InGaS<sub>3</sub> (P-1); r2SCAN; volume per atom 24 A^3/atom
CuHg<sub>3</sub>Te<sub>4</sub> (P-43m); PBE; volume per atom 33 A^3/atom
ThS2 (P63mc); r2SCAN+D4; volume per atom 29 A^3/atom; vs experiment: ThS2 (Pnma): volume 22.29 Å³/atom (diffraction)
Li<sub>2</sub>MgCl<sub>4</sub> (Imma); r2SCAN; volume per atom 20 A^3/atom
CdAs2O6 (P-31m); r2SCAN+rVV10; volume per atom 11 A^3/atom; vs experiment: volume 10.91 Å³/atom (293 K, diffraction)
LiPtAl<sub>2</sub> (Fm-3m); PBE; volume per atom 14 A^3/atom; vs experiment: volume 13.44 Å³/atom (diffraction)
ScAlCO (P6<sub>3</sub>mc); r2SCAN; volume per atom 12 A^3/atom; vs experiment: ScAlCO (R-3m): volume 11.55 Å³/atom (293 K, diffraction)
Na<sub>2</sub>BaAgH<sub>5</sub> (I4/mcm); r2SCAN; volume per atom 15 A^3/atom
LuOCl (P4/nmm); r2SCAN; volume per atom 16 A^3/atom
La<sub>2</sub>BrClF<sub>4</sub> (R3m); r2SCAN+D3; volume per atom 19 A^3/atom
BaErCuS3 (Cmcm); r2SCAN; volume per atom 23 A^3/atom
PbInI3 (Cmcm); HSE06; volume per atom 42 A^3/atom
Rb<sub>2</sub>PbF<sub>6</sub> (P-3m1); r2SCAN; volume per atom 17 A^3/atom
Si<sub>53</sub>Se (F-43m); r2SCAN; volume per atom 20 A^3/atom
ScAlAs<sub>2</sub> (I-42d); HSE06+D3; volume per atom 25 A^3/atom
GdCoC (P4<sub>2</sub>/mmc); r2SCAN; volume per atom 16 A^3/atom
LiAlH<sub>4</sub> (I4<sub>1</sub>/a); rev-vdW-DF2; volume per atom 9 A^3/atom; vs experiment: LiAlH4 (P21/c): volume 11.47 Å³/atom (diffraction)
Cs<sub>2</sub>LaGaO<sub>4</sub> (I-4); r2SCAN; volume per atom 22 A^3/atom
cristobalite-type BPO<sub>4</sub> (I-4); r2SCAN; volume per atom 11 A^3/atom; vs experiment: volume 10.38 Å³/atom (diffraction)
Eu<sub>2</sub>Pd<sub>4</sub>As<sub>3</sub> (I-4m2); r2SCAN; volume per atom 20 A^3/atom
Sr<sub>3</sub>ScGaO<sub>6</sub> (R-3c); r2SCAN; volume per atom 14 A^3/atom
RbGaH<sub>2</sub> (Pnma); r2SCAN; volume per atom 20 A^3/atom; vs experiment: volume 19.94 Å³/atom (298 K, diffraction)
TlF (P2<sub>1</sub>3); r2SCAN+rVV10; volume per atom 20 A^3/atom; vs experiment: TlF (Pma2): volume 20.52 Å³/atom (diffraction)
Na<sub>3</sub>TaTe<sub>4</sub> (P-43m); r2SCAN+rVV10; volume per atom 52 A^3/atom